DFT-HSE06 gives rhombohedral ordered Cd0.75Zn0.25S0.25Te0.75 (R3m) (biaxial ε_∥ = +1.5%, (11-20) plane) a calculated smallest direct gap of 1.018 eV, an energy relative to the unstrained cell of 3.440 meV/atom and a mean in-plane stress, positive in tension of 1.172 GPa.
DFT-r2SCAN gives tetragonal RuPt2Ag (P4/mmm) a resistivity from phonons at 300 K (in the basal plane) of 13.78 μΩ cm, a resistivity from phonons at 300 K (along c) of 21.65 μΩ cm, an electron-phonon coupling constant λ of 0.469 and an electrons' mean free path at 300 K of 5.525 nm.
rSCAN predicts that LaScS2 (R3m) has a density of states within about 0.2 eV of the Fermi level of 0.327 states/eV per atom.
DFT-r2SCAN gives rhombohedral ordered Mg0.5Hg0.5S (R3m) a mean electron effective mass of 0.14 m_e.
HISS gives tetragonal TaNiAl2 (P4/mmm) a calculated band gap of 0.00 eV.
r²SCAN+D3(BJ) gives orthorhombic InGaO3 (Cmc21) a lattice constant a of 3.259 Å, a lattice constant b of 14.71 Å, a lattice constant c of 5.140 Å, a density of 6.268 g/cm³, a mean distance to the nearest neighbour of 1.909 Å and a mean distance from In to its 6 nearest neighbours of 2.175 Å.
Tersoff (force field) gives wurtzite BeO (at 2 gigapascals) a volume of 7.3 Å³/atom. Experimentally, BeO (P63mc) at ambient pressure has a volume of 6.90 Å³/atom (diffraction).
mBEEF predicts that hexagonal BaSiTeO6 (P-6c2) has a volume of 14.0 Å³/atom.
PET-MAD-S 1.6 (machine-learned potential) gives tetragonal ordered Mg0.4Cd0.4Zn0.2Te (I-4m2) (remark: without LO-TO splitting) a highest zone-center phonon frequency of 292 cm-1.
DFT-PBEsol gives orthorhombic ZrIn2 (Fddd) a calculated band gap of 0.00 eV.
DFT-PBEsol predicts that otavite (CdCO3) (R-3c) (at 6 gigapascals) has a calculated smallest direct gap of 3.900 eV.
GW (G0W0@r²SCAN) predicts that rhombohedral Sc3In3GaN7 (R3m) has a calculated smallest direct gap of 2.319 eV.
M06-2X predicts that CdIn4P4Se (R3m) (on the lattice of CdGa4P4Se) has a calculated smallest direct gap of 4.683 eV.
HISS predicts that tetragonal Pb2TiNbO6 (P4/mmm) (biaxial ε_∥ = +1%, (001) plane) (remark: without LO-TO splitting) has a highest zone-center phonon frequency of 633 cm-1.
MACE-MPA-0 (machine-learned potential) gives cubic ScHfRuFe (F-43m) a volume of 16.1 Å³/atom.
AK13 gives Mg3VO4 (P2/c) a calculated smallest direct gap of 3.000 eV.